DFT results

[r²SCAN] MgCrS2 [C2/c, No. 15]: bulk modulus B = 75 GPa
[r²SCAN+rVV10] Sr2SeI2 [R-3m]: bulk modulus B = 19 GPa
[r²SCAN+U] Cr3O8 [P-3, No. 147]: bulk modulus B = 19 GPa
[GGA-PBEsol] YV6S8 [R-3, No. 148]: bulk modulus B = 102 GPa
[r²SCAN] Cr2Pd2Pt [I4/mmm, No. 139]: bulk modulus B = 172 GPa
[r²SCAN] NiCo2S6 [Pbca, No. 61]: bulk modulus B = 107 GPa
[GGA-PBEsol] CaFeN [P42/mmc]: bulk modulus B = 102 GPa
[r²SCAN+U] Ti3O5 [P21/c]: bulk modulus B = 192 GPa
[r²SCAN] CaCN2 [R-3m, No. 166]: bulk modulus B = 75 GPa
[r²SCAN+rVV10] CuFe2GeC2O4F12 [P-1, No. 2]: bulk modulus B = 21 GPa
[r²SCAN] CaSeO4 [Cmcm, No. 63]: bulk modulus B = 41 GPa
[r²SCAN] SrCeEuYBi2Au2O12 [P1]: bulk modulus B = 100 GPa
[r²SCAN] Mn3Ga2Ge [Amm2, No. 38]: bulk modulus B = 77 GPa
[r²SCAN+U] NaNiO2 [Pna21, No. 33]: bulk modulus B = 77 GPa; vs observed: NaNiO2 (monoclinic Jahn-Teller distorted layered, C2/m): bulk modulus = 119.6 GPa (290 K, high-pressure neutron powder diffraction)
[r²SCAN] HfFe7Co8 [Pm-3m, No. 221]: bulk modulus B = 190 GPa
[r²SCAN+U+rVV10] Ba4MgScRuMoO12 [Pmmn, No. 59]: bulk modulus B = 151 GPa